BaPb3 (R-3m): theory against experiment

### Density
| source | value | notes |
|---|---|---|
| measured | 9.62 g/cm³ | Mg3In type, single crystal, X-ray density, single-crystal X-ray diffraction |
| LDA | 10.06 g/cm³ | calculated |
| r²SCAN+rVV10 | 9.47 g/cm³ | calculated |
| PBEsol | 9.69 g/cm³ | calculated |
| r²SCAN | 9.2 g/cm³ | calculated |

### Formation energy
| source | value | notes |
|---|---|---|
| measured | -42 kcal/mol, or -0.455 eV/atom | formation enthalpy, 298 K |
| measured | -176 kJ/mol, or -0.456 eV/atom | formation enthalpy |
| PET-OMAD-S (machine-learned potential) | -0.405 eV/atom | calculated |
| r²SCAN | -0.493 eV/atom | calculated |
| PBEsol | -0.429 eV/atom | calculated |
| PET-MAD-S 1.6 (machine-learned potential) | -0.507 eV/atom | calculated |
| PBE | -0.39 eV/atom | calculated |
| LDA | -0.461 eV/atom | calculated |
| r²SCAN+rVV10 | -0.502 eV/atom | calculated |

### Band gap
| source | value | notes |
|---|---|---|
| measured | 0 eV | a metal, no gap |
| rSCAN | 0.00 eV | calculated |
| PBEsol+D3 | 0.00 eV | calculated |
| HSE06 | 0.00 eV | calculated |
| MS2 | 0.00 eV | calculated |
| optB88-vdW | 0.00 eV | calculated |
| PBEsol+D3(BJ) | 0.00 eV | calculated |
| LDA | 0.00 eV | calculated |
| TPSS | 0.00 eV | calculated |
| revTPSS | 0.00 eV | calculated |
| HSE12s | 0.00 eV | calculated |
| PBE | 0.00 eV | calculated |
| PBEsol | 0.00 eV | calculated |
| r²SCAN | 0.00 eV | calculated |
| rev-vdW-DF2 | 0.00 eV | calculated |

### Debye temperature
| source | value | notes |
|---|---|---|
| measured | 133 K | single crystal, calorimetric, low-temperature Cp/T against T^2 fit |
| r²SCAN | 137 K | calculated |

### Lattice constant c
| source | value | notes |
|---|---|---|
| measured | 25.77 Å | hR9 |
| measured | 25.644 Å | diffraction |
| PBEsol | 25.48 Å | calculated |
| LDA | 25.16 Å | calculated |
| r²SCAN | 26.1 Å | calculated |

### Lattice constant a
| source | value | notes |
|---|---|---|
| measured | 7.298 Å | hR36 |
| measured | 7.291 Å | diffraction |
| r²SCAN | 7.393 Å | calculated |
| LDA | 7.189 Å | calculated |
| PBEsol | 7.245 Å | calculated |